Ba₃Sc₂O₅Se in P4/mmm, tetragonal / DFT-r2SCAN / calculated energy band gap 2.87 eV
Ba₃YPd₂O₉ in P6₃/mmc, hexagonal / DFT-r2SCAN (remark: without LO-TO splitting) / highest Γ-point phonon frequency 762 cm⁻¹
SrHfN₂ in P4/nmm, tetragonal / DFT-HSE06 / clamped-ion dielectric permittivity ε(∞) 5.59 / index of refraction (n) 2.36 / optical anisotropy Δn 0.042 / reflectance R (hν < Eg) 0.164 / electronic polarizability volume 9.62 Å³ per formula unit
Sc₂(SeO₃)₂(SeO₄) in P2₁/c, monoclinic / DFT-r2SCAN / root-mean-square displacement of Sc along one axis at 298 K 0.086 Å / root-mean-square displacement of Se along one axis at 298 K 0.089 Å / root-mean-square displacement of O along one axis at 298 K 0.125 Å
Sr₃UZr₂N₆ in C2/m, monoclinic, temperature: 300 K / DFT-r2SCAN / ω at 50% κph accumulation 76 cm⁻¹ / ω at 90% κph accumulation 163 cm⁻¹
Er₂CuGe₄O₁₂ in P1̄, triclinic / DFT-r2SCAN / cell volume per atom 13.0 Å^3/atom [measured: volume = 13.07 Å³/atom (diffraction)]
half-Heusler LuNiSb in F4̄3m, cubic, temperature: 600 K / DFT-r2SCAN / frequency below which phonons contribute 50% of κL in 100 nm grains 75 cm⁻¹ / frequency below which phonons contribute 90% of κL in 100 nm grains 149 cm⁻¹
Cu₂Ge₃O₈ in C2/m, monoclinic, temperature: 600 K / DFT-r2SCAN / a-axis lattice thermal conductivity 4.3 W/(m·K) / b-axis lattice thermal conductivity 5.9 W/(m·K) / κph ∥ c 5.4 W/(m·K)